Ca4In2Te5 (No. 166) by r²SCAN => net magnetization 0.0 Bohr magnetons per atom
Rb12Se19Th6 (No. 1) by r²SCAN+rVV10 => formation enthalpy -1.8 eV per atom
Ba6Nb4O18Sn (No. 166) by HSE06 => theoretical E_g (direct) 4.77 eV
Ge3NdRh (No. 107) by r²SCAN => clean-limit coherence length (r2SCAN) 1617 nm, r2SCAN London penetration depth λ_L in the clean limit 57 nm, r2SCAN-calculated λ × mean-squared phonon energy 118 meV², logarithmic moment ω_log of the Eliashberg spectral function at the r2SCAN level 13.8 meV, superconducting thermodynamic critical field B_c at T = 0 K 3 mT
AgLi7Mg6Pd6Sn7 (No. 146) by r²SCAN+rVV10 => formation enthalpy -0.6 eV per atom
CdAlBiTe (R3m), temperature: 300 by r²SCAN+rVV10 => c-axis κ_lat at 300 K from first-principles Boltzmann transport (r²SCAN) 5.75 W/(m K)
indium(II) sulfide (No. 194) by HSE06 => theoretical E_g (direct) 1.76 eV [measured: InS (orthorhombic, Pnnm): smallest direct gap = 2.58 eV (single crystal, 10 K, optical absorption)]
AgAl4Ga3S12Tl2 (No. 1) by r²SCAN => net magnetization 0.0 Bohr magnetons per atom